Task: estimate the r2SCAN+SOC result for Mg2YFe2 (I4/mmm).
Answer: density of states within about 0.2 eV of the Fermi level 0.574 states/eV per atom, largest spin moment on one atom 2.520 μB and largest orbital moment on one atom, in size 0.052 μB

Q: What does r2SCAN give for CrRu2Ga (Fm-3m)?
A: The volume is 13 Å³ per atom.

Q: What does PBEsol give for InTi2Mo (P4/mmm)?
A: The density of states within about 0.2 eV of the Fermi level is 0.728 states/eV per atom, the mean Fermi velocity is 3.133 10⁵ m/s, the shear modulus (Hill average) is 59.34 GPa, the Young's modulus (Hill average) is 155.9 GPa, the elastic constant C11 is 241.0 GPa and the elastic constant C12 is 103.6 GPa.

Task: estimate the r2SCAN result for Mo2Si (I4/mcm) (on the lattice of Ta2Si).
Answer: mean distance to the nearest neighbour 2.606 Å and mean distance from the Mo site to its 15 nearest neighbours 3.015 Å

Task: estimate the SevenNet-l3i5 (machine-learned potential) result for InGa3N3As (Cm) (remark: without LO-TO splitting).
Answer: highest zone-center phonon 463 cm⁻¹

Q: What does LDA+U give for Cd6TiO8 (Fm-3m) (remark: doubtful: the gap is so narrow that the bands may be inverted)?
A: The electron effective mass is 0.21 electron masses.

Q: What does r2SCAN give for NaLi2YP2 (P-3m1) (in the unit cell of NaLi2AcP2)?
A: The mean distance to the nearest neighbour is 2.723 Å and the mean distance from the Y site to its 6 nearest neighbours is 3.017 Å.

Task: estimate the optPBE-vdW result for TaNS (R-3m).
Answer: hole mass (harmonic mean over directions) 2.636 m_e

Task: estimate the SevenNet-0 (machine-learned potential) result for TaSi (Pnma) (-0.5% [001] uniaxial strain).
Answer: volume 15 Å³ per atom

Task: estimate the PET-OMAD-S (machine-learned potential) result for In4AlPAs4 (Imm2) (+1% uniaxial strain along [100]).
Answer: energy relative to the unstrained cell 0.622 meV/atom and uniaxial stress, positive in tension 0.743 GPa

Task: estimate the HSE06 result for TaPd2In (P4/mmm).
Answer: formation energy -0.5 eV per atom

Q: What does HISS give for AlB2-type NbB2 (P6/mmm)?
A: The density of states within about 0.4 eV of the Fermi level is 0.276 states/eV per atom.

Task: estimate the PET-OMAD-S (machine-learned potential) result for V2CO (R3m).
Answer: shear modulus (Hill average) 120.8 GPa, Young's modulus (Hill average) 313.1 GPa, elastic constant C11 402.1 GPa, elastic constant C12 134.3 GPa, elastic constant C13 194.2 GPa and elastic constant C33 483.7 GPa

Task: estimate the PBEsol result for ordered Ga0.2Al0.8As0.8Sb0.2 (I-4m2).
Answer: electron effective mass 0.11 electron masses

Q: What does r2SCAN give for BaPd2Zn2 (Fmmm)?
A: The volume is 21 Å³ per atom.

Q: What does r2SCAN+D3(BJ) give for MgCdZn4O6 (P3m1)?
A: The calculated smallest direct gap is 0.740 eV.

Task: estimate the r2SCAN+D3(BJ)-ATM result for Li2HgSiS3Se (Cm) (remark: doubtful).
Answer: hole mass (harmonic mean over directions) 1.410 m_e

Q: What does rMS-RPBEl give for TiCoPtGa (I-4m2) (at 4 GPa)?
A: The volume is 13 Å³ per atom.

Task: estimate the PET-OMat-S (machine-learned potential) result for ScMn2Si2 (I4/mmm).
Answer: volume 15 Å³ per atom

Task: estimate the r2SCAN50 result for Sr4SbTe2Cl (I4/mmm) (+2.4% biaxial strain parallel to (100)).
Answer: calculated band gap 3.9 eV

Task: estimate the PBEsol result for InGaZnO4 (R3m) (-0.75% uniaxial strain along [1-100]).
Answer: volume 12 Å³ per atom

Task: estimate the PBEsol result for MgP4 (P21/c) (at 10 GPa).
Answer: volume 17 Å³ per atom
When MgP4 (P21/c) at ambient pressure is measured, the volume is 19.46 Å³/atom (diffraction).

Q: What does evGW@r2SCAN give for NaH3N3C3O3Cl (R3m) (-2.25% biaxial strain in the (0001) plane) (remark: doubtful: the step to a band edge, which was taken from another method's bands, may not hold here)?
A: The calculated smallest direct gap is 9.484 eV.

Task: estimate the HISS+SOC result for WTaN2 (P3m1).
Answer: volume 12 Å³ per atom

Task: estimate the AM05 result for ordered In0.4Ga0.6N (I-4m2) (remark: doubtful).
Answer: hole mass (harmonic mean over directions) 0.206 m_e

Q: What does PBEsol give for HfMnCuRh (F-43m) (in the unit cell of HfMnIrRh) (remark: without LO-TO splitting)?
A: The highest zone-center phonon is 183 cm⁻¹.

Q: What does PBEsol give for InB4N3P2 (Imm2) (remark: without LO-TO splitting)?
A: The highest zone-center phonon is 934 cm⁻¹.

Task: estimate the PET-OMat-S (machine-learned potential) result for ordered TaW0.5Mo0.5C2 (Amm2).
Answer: lowest optical phonon at the zone centre (negative if imaginary) 143.9 cm⁻¹

Q: What does r2SCAN give for ScIn2YN4 (C2/m)?
A: The density is 6.770 g/cm³, the mean distance to the nearest neighbour is 2.306 Å, the lattice constant a is 10.78 Å, the lattice constant b is 3.341 Å, the lattice constant c is 5.805 Å and the β of the conventional cell is 100.2 °.

Task: estimate the PET-OMAD-S (machine-learned potential) result for PtCuPS2 (Cmc2_1).
Answer: shear modulus (Hill average) 53.77 GPa, Young's modulus (Hill average) 141.3 GPa, Poisson's ratio (Hill average) 0.314, longitudinal speed of sound in a polycrystal 5.237 km/s, transverse speed of sound in a polycrystal 2.726 km/s and elastic Debye temperature 358.7 K

Q: What does optPBE-vdW give for FeB-type HfSi?
A: The density of states within about 0.2 eV of the Fermi level is 0.226 states/eV per atom.

Q: What does B3LYP give for ordered Mg0.5Cd0.5S (P-4m2) (-2.4% biaxial strain parallel to (001))?
A: The calculated band gap is 3.4 eV.